DFT results

Zn2SeTe (P3m1), Sb_Te (site 3 of 4), sublattice concentration 1/12
functional: r2SCAN+rVV10
remark: doubtful: the moment doesn't fit the electron count, so bands are partly filled on this k-mesh
total magnetization of the cell: 0.551 μB
maximum local spin moment: 0.082 μB

ZrAu2 (I4/mmm), Cu substituting for Au, 1 in 18
functional: DFT-PBEsol
density of states N(E) averaged over approximately E_F ± 0.4 eV: 0.504 states/eV per atom

IrTa (001) surface (Pmma), 4.8-Å-thick slab
functional: PET-OMAD-S (machine-learned potential)
surface energy per unit area: 2.4 J m-2

La2Ni3AlGe4 (C222), In substituting for Ge (site 1 of 3), 1 in 12
functional: LAK
remark: doubtful: it includes the strain energy of another functional's geometry
substitution energy: 0.7 eV

AlGa2InO6 (11-20) surface (R-3), 5.2-Å-thick slab
functional: r2SCAN+D4
ionisation energy: 7.4 eV

Al2In2P3As (Cmm2), Al_In^0, vs. pure elements, 32 atoms/cell
functional: hybrid DFT (HSE06)
remark: doubtful: it includes the strain energy of another functional's geometry
ΔE_f: -0.7 eV

zircon-type ZrSiO4, Pd_Zr, sublattice concentration 1/6
functional: DD-r2SCANH
calculated widest gap in the density of states around E_F: 3.495 eV
calculated gap between the highest occupied and lowest unoccupied levels: 2.569 eV
measured: undoped ZrSiO4 (I41/amd): band gap 7.1 eV (estimate from synchrotron-excited luminescence spectra)

Hg4SSe3 (Pmn21)
functional: CAM-B3LYP
calculated widest gap in the density of states around E_F: 2.147 eV
calculated gap between the highest occupied and lowest unoccupied levels: 2.147 eV

RhIr2W (Amm2), Va_W^0 (site 2 of 2), vs. pure elements, 32 atoms/cell
functional: r2SCAN+SOC
remark: doubtful: it includes the strain energy of another functional's geometry
ΔE_f: 2.5 eV

ZnW4Ta5 (101) surface (P4/mmm), 9.5-Å-thick slab
functional: DFT-PBEsol
WF: 4.0 eV

Ga10FeLa2 (Fmmm), Si_Ga (site 2 of 4), sublattice concentration 1/20
functional: PBEsol+DMFT
remark: not the ground state
max. long-lived d moment (PM state): 0.987 μB
max. d-shell μ_inst: 1.867 μB

AlAu2 (100) surface (Pnma), 6.8-Å-thick slab
functional: DFT (r2SCAN)
density of states N(E) averaged over approximately E_F ± 0.2 eV: 0.381 states/eV per atom

YAg5Al7 (C2), neutral Al-on-Ag antisite (next to 4 Ag and 6 Al), 26-atom cell
functional: DFT (r2SCAN)
density of states N(E) averaged over approximately E_F ± 0.4 eV: 0.255 states/eV per atom

In2AlAs3 (Cmc21)
functional: HISS
CBM effective mass: 0.08 m_0

CrLaSe3 (010) surface (Pnma), 5.9-Å-thick slab
functional: PET-OMat-S (machine-learned potential)
surface energy per unit area: 0.7 J m-2

Ni3Ta2 (P4/nmm)
functional: DFT-PBEsol
volume per atom: 13 Å³/atom

Mg2C3 (010) surface (C2/m), 11.6-Å-thick slab
functional: HSE03
calculated band gap: 2.3 eV

GaPt6Y (P4/mmm), Cu_Pt (next to 2 Ga, 8 Pt and 2 Y), sublattice concentration 1/24
functional: DFT-PBEsol
density of states N(E) averaged over approximately E_F ± 0.4 eV: 0.543 states/eV per atom

RaAs3 (C2/m)
functional: DFT (r2SCAN)
unit-cell edge length a: 10.50 Å
length of lattice vector b: 7.923 Å
c: 6.232 Å

BiLaTe (P4/nmm), Se_Te, sublattice concentration 1/8
functional: DFT-PBEsol
substitution energy: -0.5 eV

Mo3Ti4 (010) surface (Cm), 4.7-Å-thick slab
functional: DFT-PBEsol
density of states N(E) averaged over approximately E_F ± 0.2 eV: 1.157 states/eV per atom

ZrHfI3BrCl2 (P1)
functional: rev-vdW-DF2
remark: doubtful
density of states N(E) averaged over approximately E_F ± 0.4 eV: 0.559 states/eV per atom
ΔE_mix vs. C2 HfZrI4Cl2 and C2 HfZrBr4Cl2: -0.605 meV per atom

La4GeAs2 (I-42d), Bi_Ge, sublattice concentration 1/4
functional: hybrid DFT (HSE06)
density of states N(E) averaged over approximately E_F ± 0.4 eV: 0.696 states/eV per atom

AgNiPt4 (101) surface (P4/mmm), 10.7-Å-thick slab
functional: DFT (r2SCAN)
surface energy per unit area: 1.8 J m-2

D022 Al3Nb, La_Nb, sublattice concentration 1/9
functional: DFT (r2SCAN)
density of states N(E) averaged over approximately E_F ± 0.4 eV: 0.215 states/eV per atom

Ag3SbTe4 (Pmn21), Si_Sb, sublattice concentration 1/4
functional: hybrid DFT (HSE06)
remark: doubtful: it includes the strain energy of another functional's geometry
substitution energy: -0.1 eV

InAg2Zr (P4mm)
functional: DFT-PBEsol
density of states N(E) averaged over approximately E_F ± 0.4 eV: 0.595 states/eV per atom

epsilon-GaSe, Bi_Ga (site 1 of 2), Bi doping level: 6.25%
functional: TASK
calculated widest gap in the density of states around E_F: 1.327 eV
calculated gap between the highest occupied and lowest unoccupied levels: 1.327 eV
measured: undoped GaSe (P-6m2): band gap 2.03 eV (300 K, quoted from Bube 1960)

In3Pt2, (0001) film, around 11 Å in thickness
functional: DFT (LDA)
density of states N(E) averaged over approximately E_F ± 0.2 eV: 0.346 states/eV per atom

WTaS3Se (P1), Nb_Ta (next to 6 S), sublattice concentration 1/4
functional: r2SCAN+D3(BJ)
density of states N(E) averaged over approximately E_F ± 0.4 eV: 0.422 states/eV per atom

Zn2AgMgSe4 (I-42m), Au_Zn, sublattice concentration 1/8
functional: hybrid DFT (HSE06)
density of states N(E) averaged over approximately E_F ± 0.4 eV: 0.443 states/eV per atom

MoVTi4 (Amm2)
functional: HISS
remark: doubtful: the cell and its end members may not have kept one structure
ΔE_mix vs. Cmmm V5Mo and Cmmm Ti5Mo: 95.45 meV per atom